Computed values

Calculations on Ruddlesden–Popper Co2Sr3O5Cl2 ((001) plane strained biaxially by +2%) with MACE-MPA-0 (machine-learned potential) yield a volume of 16.5 Å³ per atom. Experimentally, unstrained Co2Sr3O5Cl2 (I4/mmm) has a volume of 15.06 Å³/atom (diffraction).
With SevenNet-0 (machine-learned potential), we obtain for wurtzite CdTe (P63mc, #186) (uniaxial strain ε = +0.5% along [1-100]) a volume of 36.5 Å³ per atom. As measured, unstrained CdTe (F-43m) has a volume of 34.01 Å³/atom (diffraction).
With PBEsol, we obtain for hexagonal barium sulfide (BaS) (P63/mmc, #194) (uniaxial strain ε = +1.6% along [1-100]) a volume of 32.1 Å³ per atom. Measurements on unstrained BaS (Fm-3m) find a volume of 32.58 Å³/atom (diffraction).
With PBE, we obtain for ZnHfO3 (R3c) a volume of 11.9 Å³ per atom.
With PBEsol, we obtain for rhombohedral cobalt nickel oxide (CoNiO2) (R-3m, #166) a volume of 8.8 Å³ per atom.
With PET-OMAD-S (machine-learned potential), we obtain for TiW (Cmmm) (+1% biaxial strain in the (010) plane) a volume of 15.7 Å³ per atom.
With SevenNet-l3i5 (machine-learned potential), we obtain for Co2Ag2AlAs (P3m1) a volume of 15.6 Å³ per atom.
Calculations on trigonal chromium silicide (Cr2Si) (P-3m1, #164) ((11-20) plane strained biaxially by -1.6%) with PBE (remark: doubtful) yield a volume of 11.7 Å³ per atom.
Calculations on high tridymite (SiO2) (uniaxial strain ε = +1.2% along [11-20]) with r²SCAN yield a volume of 17.0 Å³ per atom. As measured, unstrained SiO2 (P63/mmc) has a volume of 15.23 Å³/atom (diffraction).
Calculations on monoclinic ordered Ga0.125Al0.875N (Cm, #8) (under an applied pressure of 7.5 GPa) with PBEsol yield a volume of 10.2 Å³ per atom.
Calculations on orthorhombic ordered SnS0.5Se0.5 (Pmn21, #31) ((010) plane strained biaxially by +2%) with LDA yield a volume of 25.0 Å³ per atom.
Calculations on hexagonal tantalum molybdenum selenide (TaMoSe4) (P-6m2, #187) with rev-vdW-DF2 yield a volume of 21.3 Å³ per atom.